HSE06 run on orthorhombic barium triselenide (BaSe3) (Aea2, orthorhombic) finished: calculated band gap = 1.42 eV; vs experiment: BaSe3 (P-421m): band gap = 1.6 eV (powder, optical absorption edge)
HSE06 run on orthorhombic Rh2TiW3 (Fmm2, orthorhombic) finished: calculated band gap = 0.00 eV
sX-LDA run on Hf2N2S (Immm), -2.4% uniaxial strain along [010] finished: calculated band gap = 2.76 eV
r²SCAN run on NbMoSeTe3 (P3m1), +1.5% biaxial strain in the (0001) plane finished: calculated band gap = 0.00 eV
DD-RSH-CAM run on hexagonal ordered YCl1.5I1.5 (P-6, hexagonal) finished: calculated band gap = 4.10 eV
TM run on TiTaAu (P4/nmm) finished: calculated band gap = 0.00 eV
HSE06 run on rhombohedral Ga3VZr2 (R-3m, rhombohedral) finished: calculated band gap = 0.00 eV
r²SCAN0 run on Bi2O2Se (I4/mmm) finished: calculated band gap = 2.03 eV